Simulation summary

Calculations on AlGeTe in R-3m with vdW-DF-cx yield a magnetic moment of 0.00 Bohr magnetons per atom. Calculations on Pd5GeSb in P4/mmm with r2SCAN meta-GGA yield a bulk modulus K of 161 GPa. Calculations on the (102) surface of Cu2S in P43212 with the study of adsorption in HSE06 (starting from r²SCAN's structures) (remark: at this coverage) yield an E_ads(H) from HSE06 of 0.88 eV. With HSE06 hybrid DFT, we obtain for RbCa2As5 in Cmc21 a calculated band-gap energy of 1.09 eV. Calculations on ScAsTe in P4/nmm with r²SCAN+rVV10 yield a crystal density of 6.21 g/cc, an E_compound − E_competing phases of 40 meV/atom, an E_coh per atom of 4.36 eV/atom and an electronic DOS g(EF) of 0.31 per eV per atom. With HSE06 hybrid DFT, we obtain for Ba2Bi2O5 in P21/m a volume of 21.8 Å³/atom. With py-sc-fermi, on r²SCAN's energies with HSE06's band edges, we obtain for Zn2SiO4 in I-42d a log₁₀ of the 300 K free-electron density in electrons per cubic centimeter of 14.4, an EC − EF at 300 K of 0.26 eV and a log₁₀ ND (dissolved donors, cm⁻³) of 16.6. With HSE06 hybrid DFT, we obtain for PbNiIO6 in P312 (remark: without LO-TO splitting) a highest optical phonon frequency at Γ of 712 1/cm. Calculations on monazite-type LaAsO4 in P21/c with HSE06 hybrid DFT yield a calculated band-gap energy of 6.37 eV. Calculations on V4O9 in Pnma with r²SCAN+U yield a volume of 11.6 Å³/atom. Experiment gives it a volume of 11.76 Å³/atom (diffraction). Calculations on Zr2Se in P63/mmc with r²SCAN+rVV10 yield a crystal density of 6.66 g/cc, an E_compound − E_competing phases of 54 meV/atom, an E_coh per atom of 5.92 eV/atom and an electronic DOS g(EF) of 0.46 per eV per atom. With the study of doping limits (r²SCAN+rVV10, against HSE06's band edges), we obtain for Ag2CdSnTeSe3 in Cm an n-type doping limit below the conduction band minimum of -0.05 eV, a VBM-referenced Fermi energy at the hole-doping limit of 0.03 eV and a doping limit (lesser of n-type and p-type) of -0.05 eV.